Computed values

formula & space group & case & method & volume [Å3/atom] & experimental value \\
\hline
Sn5Ge7 & C2 & +1.5% biaxial strain in the (010) plane & r2SCAN meta-GGA & 25.6 & - \\
Ru-Co compound RuCo$_{11}$ & Pmm2 & -1% (001) biaxial strain & DFT (PBE) & 11.0 & - \\
Si$_4$Ge$_3$C & P$\bar{4}$3m & - & PET-OMAD-S (machine-learned potential) & 17.9 & - \\
bismuth telluride & R$\bar{3}$m & +1% (0001) biaxial strain & CHGNet 0.3.0+D3(BJ) (machine-learned potential) & 33.7 & unstrained Bi2Te3 (R-3m): volume = 33.87 Å³/atom (diffraction) \\
Ti-W-Al compound TiWAl & P$\bar{6}$m2 & - & DFT (PBEsol) & 15.5 & - \\
hafnium aluminum titanium carbide Hf$_2$AlTiC$_4$ & Pmmm & - & PET-OMAD-S (machine-learned potential) & 11.2 & - \\
Cu3Au-type Pt$_3$In & - & - & CHGNet 0.3.0 (machine-learned potential) & 16.6 & volume = 15.86 Å³/atom (diffraction) \\
lanthanum lutetium aluminum oxide LaLuAl$_2$O$_6$ & I$\bar{4}$2m & - & DFT (PBE) & 10.7 & - \\
manganese magnesium boride Mn$_2$MgB$_2$ & Cmmm & - & SevenNet-l3i5 (machine-learned potential) & 10.0 & - \\
indium aluminum phosphide In$_4$AlP$_5$ & Cm & uniaxial strain ε = -0.75% along [010] & DFT (PBEsol) & 24.2 & - \\
MoWSSe$_3$ & P3m1 & - & GFN1-xTB (tight binding) & 18.8 & - \\
AlB2-type scandium diboride & - & uniaxial strain ε = -1% along [1$\bar{1}$00] & DFT (PBEsol) & 9.7 & unstrained ScB2 (P6/mmm): volume = 10.08 Å³/atom (diffraction) \\